Computed values

SrAl₂O₄ (strontium aluminate) [#227]
functional: LDA
calculated min. direct gap: 3.656 eV
observed: SrAl2O4 (P21): band gap 6.5 eV

CsRb₅Au₂Br₄ [#12], -1.5% biaxial strain in the (001) plane
functional: r2SCAN+D4
calculated min. direct gap: 3.534 eV

PbBrI [R-3m], +1% biaxial strain in the (0001) plane
functional: LDA
calculated min. direct gap: 2.036 eV

KCdP [#187]
functional: GGA-PBEsol
calculated min. direct gap: 0.318 eV

ordered Mg₀.₅Zn₀.₅Se [#115], at 2 GPa
functional: SOGGA
calculated min. direct gap: 1.885 eV

delafossite CuInO2 [R-3m], +1.2% shear strain between [0001] and [1-100]
functional: PBE0
calculated min. direct gap: 3.399 eV
total energy per atom referenced to zero strain: 0.117 meV per atom
shear stress component: 0.228 GPa

CaTe (calcium telluride) [#194], +1.5% uniaxial strain along [1-100]
functional: r²SCAN
calculated min. direct gap: 2.362 eV

NaCaSeCl [R3m], on the lattice of NaSrSeCl
functional: LDA
calculated min. direct gap: 2.564 eV

GaNbF₆ [#225]
functional: HSE
calculated min. direct gap: 4.681 eV

ordered ZnS₀.₅Te₀.₅ [#115], +1.6% uniaxial strain along [001], other dimensions held
functional: HSE
calculated min. direct gap: 1.872 eV

ordered Ga₀.₅Al₀.₅As [#156], +1.5% biaxial strain in the (0001) plane, other dimensions held
functional: PBEsol+D3(BJ)
calculated min. direct gap: 0.658 eV

SbNO [#9]
functional: GW (G0W0@r2SCAN)
calculated min. direct gap: 3.482 eV

HfSi₂GeO₈ [#71]
functional: HSE
calculated min. direct gap: 4.497 eV

CaSc₂SnO₆ [#146], on the lattice of CaY2SnO6
functional: HSE
calculated min. direct gap: 4.718 eV

Ga2AlPAs2 [Cm]
functional: GGA-PBEsol
calculated min. direct gap: 1.252 eV

LuScB₂O₆ [#148], -0.5% uniaxial strain along [0001]
functional: GGA-PBEsol
calculated min. direct gap: 4.495 eV